formula	space group	case	functional	remark	result	expt.
layered perovskite caesium antimony bromide	-	[1-100] axis strained uniaxially by +2%	MACE-MPA-0+D3(BJ) (machine-learned potential)	-	wavenumber of the lowest-lying optical phonon at the Brillouin zone centre (negative if imaginary) 15.40 cm-1	-
TaNbO5	#107	-	r²SCAN	doubtful: it includes the strain energy of another functional's geometry	enthalpy of formation -2.8 eV per atom	-
NaSrP	#189	(0001) biaxial strain, ε = +0.5%	HSE06@PBE	-	calculated band gap 1.9 eV	-
anatase iridium(IV) oxide	#141	-	GGA-PBEsol	-	unit-cell parameter a 3.872 Å; unit cell dimension c 9.589 Å; calculated density 10.36 g/cm^3; mean nearest-neighbour distance 1.973 Å	IrO2 (P42/mnm): density 11.7 g/cm³
ordered AlP0.5As0.5	#160	(0001) biaxial strain, ε = -1%	PET-MAD-S 1.6 (machine-learned potential)	-	strain-induced change in total energy 2.207 meV per atom; average in-plane stress (σxx + σyy)/2 (tensile > 0) -1.686 GPa	-
Co3Au3Sn2	#38	[100] axis strained uniaxially by -3%	MACE-MPA-0 (machine-learned potential)	-	volume per atom 17 Å³/atom	-
TiNi2In	#225	-	r²SCAN	-	D(E) averaged from about 0.2 eV below to about 0.2 eV above EF 0.827 states/eV per atom; Fermi velocity averaged over the Fermi surface 3.061 10⁵ m/s	-
In2Ga4AlP7	#44	-	GGA-PBE	doubtful: it includes the strain energy of another functional's geometry	enthalpy of formation -0.4 eV per atom	-
BSb	-	sheet	GGA-PBE	-	electron affinity (EA) 4.2 eV	-
LaY2N3	P-3m1	-	GGA-PBEsol	-	enthalpy of formation -1.7 eV per atom	-
Ca2Mg2OF6	#59	(001) biaxial strain, ε = +1%	GGA-PBEsol	-	longest center-to-vertex distance in the O coordination polyhedron 2.250 Å; εzz (z normal to the (001) plane) -0.678 %	-
MnFe7B4	Cmm2	+2.4% biaxial strain in the (001) plane	GGA-PBEsol	doubtful	longest center-to-vertex distance in the Mn coordination polyhedron 2.694 Å	-
HfWSi4	#13	-	GGA-PBEsol	-	D(E) averaged from about 0.4 eV below to about 0.4 eV above EF 0.307 states/eV per atom	-
ordered In0.5Al0.5Sb	#115	[100] axis strained uniaxially by +1%	mBJ	-	hole effective mass (harmonic mean over directions) 0.162 m_e	-
LaGaGe	#187	-	r²SCAN	-	calculated band gap 0.0 eV	-
BaMoP2O8	C2/m	+1% biaxial strain in the (001) plane	PET-OMat-S (machine-learned potential)	-	volume per atom 15 Å³/atom	unstrained BaMoP2O8 (C2/m): volume 14.06 Å³/atom (diffraction)